Simulation summary

formula, space group, system, method, remark, result, measured
cubic Mg₂RuH₆, No. 225, at a pressure of 12 GPa, MS2, doubtful, hole mass (harmonic mean over directions) 7.952 m_e, -
tetragonal Hf₂Co₂Pt, No. 127, -, HSE06, -, density of states within about 0.2 eV of the Fermi level 0.419 states/eV per atom; spin polarisation near the Fermi level 4.97 %; largest spin moment on one atom 1.478 μB, -
monoclinic K₄NiPdS₄, No. 12, "-3.6% biaxial strain in (001), no Poisson relaxation", r2SCAN, -, computed smallest direct gap 1.382 eV, -
cubic RhBiSe, No. 198, -, r2SCAN, -, computed smallest direct gap 0.802 eV, -
trigonal Co₃Zn₂Ga, No. 164, -, PET-OMat-S (machine-learned potential), without LO-TO splitting, highest zone-center phonon 257 cm-1, -
orthorhombic TaVO₄, No. 26, -, HSE06, doubtful, computed band gap 2.81 eV, -
tetragonal Sr₇Bi₃O₂, No. 139, -, LDA, -, volume 28.3 Å³/atom, -
ZrAuIn, P-43m, -, r2SCAN, -, formation energy -0.33 eV/atom, -
orthorhombic Zr₄TiMoN₆, No. 38, -, PET-OMat-S (machine-learned potential), -, volume 11.3 Å³/atom, -
monoclinic As₂Se₃, No. 12, +2% axial strain in the [010] direction, PET-OMAD-S+D3(BJ) (machine-learned potential), -, "energy relative to the unstrained cell 1.442 meV/atom; uniaxial stress, positive in tension 1.142 GPa", -
cubic SrCaFePbO₆, No. 216, -, HSE06, doubtful: it includes the strain energy of another functional's geometry, formation energy -1.76 eV/atom, -
orthorhombic Hf₂NbTl, No. 63, -, HISS, -, computed band gap 0.00 eV, -
Nb10Cr, C2/m, -, PBEsol, without LO-TO splitting, highest zone-center phonon 229 cm-1, -
gamma-GaSe, No. 160, +0.8% axial strain in the [11̄00] direction, HSE06+D3, -, mean transverse strain -0.225 %, -
MgY2SnO6, P-6m2, -, r2SCAN0, -, computed band gap 3.45 eV, -
hexagonal LiAgGe₂, No. 187, -, MACE-MPA-0 (machine-learned potential), -, formation energy 0.46 eV/atom, -
trigonal ReNb₂S₃Se₃, No. 156, -, rev-vdW-DF2, -, volume 19.6 Å³/atom, -
hexagonal MnCoGe, No. 194, -, r2SCAN, -, density of states within about 0.2 eV of the Fermi level 0.387 states/eV per atom; spin polarisation near the Fermi level -1.25 %; largest spin moment on one atom 3.663 μB, "ordered moment = 2.4 μB (hexagonal Ni2In-type, for Mn, NMR)"
NdRu2AsP, I4mm, -, PBEsol, -, magnetic moment 0.69 μB/atom, -
trigonal Sc₉Al₃N₂, No. 164, at a pressure of 8 GPa, LDA, "doubtful: the average over energy may be far from the value at the Fermi level itself, and can even change the other way", density of states within about 0.4 eV of the Fermi level 0.725 states/eV per atom, -
orthorhombic Sr₂Cu₃O₅, No. 65, -1.6% axial strain in the [100] direction, PBEsol, -, computed band gap 0.00 eV, -
TiIr, Pm-3m, at 8 GPa, r2SCAN+rVV10, -, computed band gap 0.00 eV, "TiIr (phase not stated) at ambient pressure: band gap = 0 eV (a metal, no gap)"
BiOF, -, free-standing 2D crystal, LDA, doubtful: it includes the strain energy of another functional's geometry, formation energy -1.98 eV/atom, -
LiLu2NbO6, P21/c, "+1.6% biaxial strain in the (010) plane, other dimensions held", r2SCAN+SOC, -, electron effective mass 1.45 m_e, -
cubic RbNaMnH₆, No. 216, cell parameters taken from KNaMnH₆, TASK, doubtful, hole mass (harmonic mean over directions) 3.224 m_e, -
monoclinic Bi₄Se₇S, No. 8, -2.4% axial strain in the [010] direction, r2SCAN+rVV10, -, electron effective mass 0.24 m_e, -
monoclinic C₁₂H₁₂O₄, No. 12, at a pressure of 1.5 GPa, r2SCAN+D3(BJ), -, longest distance from H to its first shell of neighbours 1.087 Å; change in volume -7.825 %, -
BeSiN2, P3m1, -, r2SCAN, -, density 3.209 g/cm³; mean distance to the nearest neighbour 1.718 Å, "BeSiN2 (wurtzite, P63mc): density = 3.24 g/cm³ (X-ray density)"
orthorhombic NaIn₂I₃, No. 71, -, HSE06, -, computed band gap 2.25 eV, -
orthorhombic Ru₃Al₂Si, No. 65, (100) plane strained biaxially by +1.5%, PBEsol+DMFT, -, largest lasting moment of a d shell in the paramagnet 0.122 μB; largest instantaneous moment of a d shell 1.413 μB; mass enhancement of the quasiparticles 1.152, -
monoclinic CsTaI₆, No. 12, -, PBEsol, -, electron effective mass 0.89 m_e, -
CrNiCo4Al2, R-3m, -, SevenNet-0 (machine-learned potential), -, elastic constant C44 50.41 GPa; Poisson's ratio (Hill average) 0.356; longitudinal speed of sound in a polycrystal 5.885 km/s; transverse speed of sound in a polycrystal 2.781 km/s; elastic Debye temperature 414.3 K, -